- HfSnO4 (Cmmm): PBE average volume per atom 13 A^3/atom
- rock salt tungsten carbide, biaxial ε_∥ = -1%, (110) plane: PBE D(E) averaged from about 0.2 eV below to about 0.2 eV above E_F 0.518 states/eV per atom, energy difference ΔE with respect to the unstrained lattice 4.096 meV per atom, average in-plane stress (σ_xx + σ_yy)/2 (tensile > 0) -6.583 GPa
- ZrNb7N8 (Pmmm): vdW-DF-C09 D(E) averaged from about 0.4 eV below to about 0.4 eV above E_F 0.465 states/eV per atom
- MnTiN2 (P6_3/mmc): PBEsol (remark: not the ground state) magnetic moment per atom 0.6 Bohr magnetons per atom
- InSb (Cmcm): PBE S-wave velocity of the polycrystalline material 1.633 km/s, θ_D from elastic constants 175.8 K; vs measured: InSb (F-43m): transverse speed of sound 1.91 km/s (293 K); InSb (phase not stated): Debye temperature 205 K (listed as high-temperature value)
- Ga2Te2ClI, free-standing 2D crystal, both in-plane lattice constants changed by +3%: rSCAN (remark: doubtful) conduction band minimum below the vacuum level 4.6 eV
- InAuSb2 (P3m1): PET-OMat-S (machine-learned potential) (remark: without LO-TO splitting) highest-frequency Γ mode without LO–TO splitting 162 cm^-1
- SiGe15 (P3m1), biaxial ε_∥ = -1%, (0001) plane: Tersoff (force field) average volume per atom 22 A^3/atom
- PrYO2F2 (R3m): PBEsol average volume per atom 14 A^3/atom
- LaZn2AlAs (P4/nmm): WC average volume per atom 20 A^3/atom
- baddeleyite-type hafnia: GW (G0W0@PBE) calculated band gap 5.6 eV; vs measured: band gap 6.0 eV (monoclinic, approximate)
- W2Rh2C (R-3m), biaxial ε_∥ = -0.75%, (0001) plane: PBEsol strain component in the direction normal to (0001) 0.604 %
- Mn4SeTe3 (P-6m2): PBE highest spin magnetic moment among all atomic sites 4.035 Bohr magnetons
- copper(II) bromide (P4/mmm): LDA Fermi velocity averaged over the Fermi surface 4.831 10⁵ m/s, stiffness matrix element C11 133.2 GPa, stiffness matrix element C12 41.99 GPa, stiffness matrix element C13 11.14 GPa, stiffness matrix element C33 10.87 GPa, stiffness matrix element C44 -2.65 GPa
- hexagonal GST (P-3m1), P = 1.5 GPa: rev-vdW-DF2 change in cell volume -3.459 %
- Mg2PCl (R3m): vdW-DF-cx VRH shear modulus G 9.95 GPa, E_Hill 26.93 GPa, stiffness matrix element C11 68.94 GPa, stiffness matrix element C12 41.73 GPa, stiffness matrix element C13 16.75 GPa
- baddeleyite (zirconium dioxide): PBE+rVV10L average volume per atom 12 A^3/atom; vs measured: volume 11.74 Å³/atom (diffraction)
- Al2AsSb (Pmm2): PBE+D3 hole effective mass (harmonic mean over directions) 0.202 m₀
- Mo2C (Pbcn), at 7.5 GPa: r²SCAN+SOC average volume per atom 12 A^3/atom
- Na2Pb2Cl3I3 (P-4m2): LDA average volume per atom 38 A^3/atom
- CoAlNi2 (R3m): PET-OMat-S (machine-learned potential) (remark: without LO-TO splitting) highest-frequency Γ mode without LO–TO splitting 357 cm^-1
- NaLiNb2O6 (R3), -1.5% axial strain in the [0001] direction: PBE (remark: doubtful) electron band mass 1.47 m₀
- cubic diamond (carbon), -1% axial strain in the [110] direction: r²SCAN (remark: without LO-TO splitting) highest-frequency Γ mode without LO–TO splitting 1350 cm^-1; vs measured: unstrained C (diamond, Fd-3m): highest zone-centre phonon 1332 cm⁻¹ (single crystal, T2g, Raman)
- As2SiO5 (Cmc2_1): mBJ electron band mass 0.74 m₀
- zinc blende gallium phosphide (F-43m), biaxial ε_∥ = +1.6%, (001) plane: MACE-MPA-0 (machine-learned potential) average volume per atom 21 A^3/atom; vs measured: unstrained GaP (F-43m): volume 20.24 Å³/atom (diffraction)
- wurtzite beryllium selenide: HSE06@PBE calculated band gap 4.2 eV; vs measured: BeSe (F-43m): band gap 4.2 eV
- Ga3B2P3Sb2 (R3m), P = 4 GPa: PBE average volume per atom 19 A^3/atom
- InGa2AlP4 (Amm2): r²SCAN calculated band gap 1.5 eV
- WMo3Ir2Pt2 (Pmm2): AM05 D(E) averaged from about 0.2 eV below to about 0.2 eV above E_F 0.512 states/eV per atom
- Ga2AlAs3 (P3m1), 17% unlike-species pairs, P3m1 ordering: HSE06@PBE calculated lowest direct band-gap energy E_dir 1.246 eV
- Tl5VF8 (R-3m): PBE+U a 7.720 Å, length of lattice vector c 18.90 Å
- Al6WO12 (R-3): LDA (remark: doubtful) hole effective mass (harmonic mean over directions) 0.995 m₀